With DFT-r2SCAN, we obtain for CuAu-ordered copper indium sulfide [P-4m2] (biaxially strained by +2% in the (100) plane) a lattice constant c of 5.598 Å, a density of 4.631 g/cm³, a mean distance to the nearest neighbour of 2.375 Å, a shortest distance from S to its first shell of neighbours of 2.330 Å, a longest distance from S to its first shell of neighbours of 2.513 Å and a strain normal to the (100) plane of -1.529 %. As measured, unstrained CuInS2 (chalcopyrite, I-42d) has a density of 4.74 g/cm³ (298 K). As measured, unstrained CuInS2 (P-4m2) has a = 3.932, c = 5.498 Å (single crystal, single-crystal X-ray diffraction).
With DFT-r2SCAN, we obtain for tetragonal AuCu2AsTe4 [I-42m] an energy of formation of -0.04 eV per atom.